Ge5SiN8 (space group R-3m), +2.25% biaxial strain in the (11-20) plane
functional: DFT (PBE)
volume: 10.3 A^3/atom

W4MoCAs4 (space group P3m1), -2.25% biaxial strain in the (11-20) plane
functional: DFT (PBEsol)
volume: 14.3 A^3/atom

Na2ScBiSb (space group P4/nmm), +2.4% biaxial strain in the (001) plane
functional: DFT (PBEsol)
volume: 31.3 A^3/atom

InGaS2 (space group I222)
functional: DFT (PBEsol)
volume: 22.1 A^3/atom

Ba2ZrSnO6 (space group P4/mmm), (001) biaxial strain, ε = -1.2%
functional: MACE-MPA-0 (machine-learned potential)
volume: 14.8 A^3/atom

Au2S3 (space group Fdd2)
functional: DFT (PBEsol)
volume: 20.2 A^3/atom

Sn2SSe (space group P4/mmm)
functional: DFT (PBEsol)
volume: 25.1 A^3/atom

MgAg6Cl8 (space group Fm-3m), (110) biaxial strain, ε = +1.6%
functional: DFT (PBEsol)
volume: 21.5 A^3/atom

Zr2Mo5CrN8 (space group P2/m), +1.2% biaxial strain in the (001) plane
functional: DFT (PBEsol)
volume: 10.3 A^3/atom

NaLiTa2O6 (space group Cmmm)
functional: DFT (PBE)
volume: 11.9 A^3/atom

GdGa3B3 (space group R3m)
functional: MACE-MPA-0 (machine-learned potential)
volume: 17.3 A^3/atom

Fe7Co (space group C2/m)
functional: EAM (force field)
volume: 11.6 A^3/atom

Cu4SnSb10 (space group R3m)
functional: DFT-LDA
volume: 30.4 A^3/atom

fcc Pt
functional: PW91
volume: 15.7 A^3/atom
expt.: volume 15.08 Å³/atom (diffraction)

WAs (space group P63mc)
functional: PET-MAD-S 1.6 (machine-learned potential)
volume: 17.2 A^3/atom

InGaSe3 (space group R3c)
functional: MACE-MPA-0 (machine-learned potential)
volume: 24.6 A^3/atom

Fe2Ni (space group P-3m1), (0001) biaxial strain, ε = +1%
functional: EAM (force field)
volume: 11.6 A^3/atom

HfTa3Si4 (space group Pm)
functional: DFT (PBE)
volume: 15.9 A^3/atom

RuIrGeSi (space group P4mm)
functional: SevenNet-0 (machine-learned potential)
remark: doubtful: it relaxed to a cell whose proportions differ from the given one's by over 8%
volume: 14.4 A^3/atom

MgZr2As3Cl (space group P4/mmm)
functional: AM05
volume: 21.7 A^3/atom

hexagonal diamond Si
functional: revPBE
volume: 20.8 A^3/atom
expt.: Si (Fd-3m): volume 20.02 Å³/atom (diffraction)

Ni2GeSi (space group Pmm2), +1% uniaxial deformation along [100]
functional: DFT (r2SCAN)
volume: 12.2 A^3/atom

ScGaN2 (space group C2/m), (001) biaxial strain, ε = +2%
functional: DFT (PBE)
volume: 11.0 A^3/atom

Hf2ZrTi2N5 (space group Imm2), +1.6% biaxial strain in the (100) plane
functional: DFT (r2SCAN)
volume: 11.2 A^3/atom